- Sc3GaN4 in Cmmm: DFT-PBEsol ρ_calc 5.004 g/cm³, mean NN distance 2.184 Å, lattice parameter a 6.187 Å, cell length b 8.952 Å, unit cell dimension c 3.123 Å, ⟨d⟩ from the Ga site to its 6 NNs 2.198 Å
- SnSe (stannous selenide), atomically thin sheet: HSE06@PBE EA 3.3 eV
- Ni3RuSi8 in P4/mmm, tetragonal: MACE-MPA-0 (machine-learned potential) Hill-averaged shear modulus GH 40.76 GPa, Hill-averaged Young's modulus 113.1 GPa, C11 216.6 GPa, C12 126.0 GPa, C13 154.0 GPa, C33 207.1 GPa
- GeSi3O8 in Immm, orthorhombic, pressure: 4 GPa: PBE0@PBE calculated band gap Eg 6.9 eV
- Mg3P2 in Pn-3m: r2SCAN+D3(BJ) average volume per atom 21 Å³ per atom; vs observed: volume 20.75 Å³/atom (diffraction)
- Al2PBr in P-6m2: rev-vdW-DF2 lattice parameter a 3.812 Å, unit cell dimension c 16.45 Å, ρ_calc 2.645 g/cm³, mean NN distance 2.420 Å, shortest Br–neighbor distance in the first coordination shell 2.356 Å, distance from Br to its farthest first-shell neighbor 2.356 Å
- Fe2SO4 in P21/c, monoclinic: PBE+U formation energy per atom -1.6 eV per atom
- InGaAlN3 in Cm, +2.4% biaxial strain in the (010) plane, other dimensions held: DFT-PBE mean NN distance 1.989 Å, shortest Al–neighbor distance in the first coordination shell 1.890 Å, distance from Al to its farthest first-shell neighbor 2.009 Å
- CoSi2 in P-3m1, at 4 GPa: DFT-PBEsol lattice parameter a 2.748 Å, unit cell dimension c 5.344 Å, ρ_calc 5.468 g/cm³, mean NN distance 2.299 Å, shortest Co nearest-neighbor distance 2.299 Å; vs observed: CoSi2 (fluorite, Fm-3m) at ambient pressure: density 4.94 g/cm³ (pycnometry)
- ZnCdTe2 in P-3m1, trigonal: DFT (LDA) average volume per atom 29 Å³ per atom
- BN in Fmm2, -3.6% biaxial strain in the (010) plane: rev-vdW-DF2 lattice parameter a 2.422 Å, cell length b 6.531 Å, unit cell dimension c 4.188 Å, ρ_calc 2.488 g/cm³, mean NN distance 1.397 Å, shortest N–neighbor distance in the first coordination shell 1.397 Å; vs observed: unstrained BN (cubic (β), F-43m): density 3480 kg/m³, or 3.48 g/cm³
- NbTaS2Se2, atomically thin sheet, +1.6% equibiaxial in-plane strain: DFT (LDA) vacuum work function 5.2 eV
- CuInO2 (copper indium oxide) in P3m1, trigonal, pressure: 4 GPa: RPBE+D3 electronic DOS in a window of about ±0.2 eV centered on the Fermi energy 0.423 states/eV per atom, ⟨vF⟩ 1.936 10⁵ m/s
- Ni2In3 in P-3m1, trigonal: DFT-r2SCAN (remark: doubtful: it includes the strain energy of another functional's geometry) formation energy per atom -0.2 eV per atom; vs observed: formation enthalpy -104 kJ/mol (at 298 K)
- Co6NbTa in P-6m2, hexagonal: WC electronic DOS in a window of about ±0.2 eV centered on the Fermi energy 0.921 states/eV per atom
- PtHfSe4 in P2/m, monoclinic, biaxially strained by +2.4% in the (100) plane, cell otherwise fixed: SevenNet-0+D3(BJ) (machine-learned potential) ΔE vs. the undeformed cell 9.398 meV atom⁻¹, average of the two in-plane principal stresses (tension taken as positive) 2.675 GPa
- YbCa in Pmmn, orthorhombic: DFT-PBEsol distance from Ca to its farthest first-shell neighbor 3.829 Å
- anatase-type tin(IV) oxide in I41/amd, tetragonal: DFT-PBEsol calculated smallest valence-to-conduction band gap at the same k-point 1.864 eV; vs observed: SnO2 (rutile, P42/mnm): band gap 3.5 eV
- Al2Ru in I4/mmm, tetragonal, +1% uniaxial deformation along [100]: DFT-PBEsol average volume per atom 14 Å³ per atom
- ZnSnO2 in P4mm, tetragonal, pressure: 6 GPa: HSE06@PBE calculated smallest valence-to-conduction band gap at the same k-point 1.834 eV
- SnSr2GeF8 in P4mm, tetragonal: vdW-DF-C09 calculated band gap Eg 3.7 eV
- Cu3PTe4 in I-42m: DFT-r2SCAN lattice parameter a 5.927 Å, unit cell dimension c 11.65 Å, ρ_calc 5.939 g/cm³, mean NN distance 2.541 Å
- wurtzite aluminum monophosphide in P63mc, hexagonal, +2% equibiaxial strain in (0001): DFT-r2SCAN calculated band gap Eg 2.2 eV; vs observed: unstrained AlP (zincblende, F-43m): band gap 2.45 eV (298 K, indirect)
- Al4P3As in Cm, -1.2% uniaxial strain along [010]: DFT-PBE directionally averaged hole effective mass (harmonic mean) 0.317 m0, ΔE vs. the undeformed cell 1.204 meV atom⁻¹, σ_uniaxial (tensile > 0) -1.470 GPa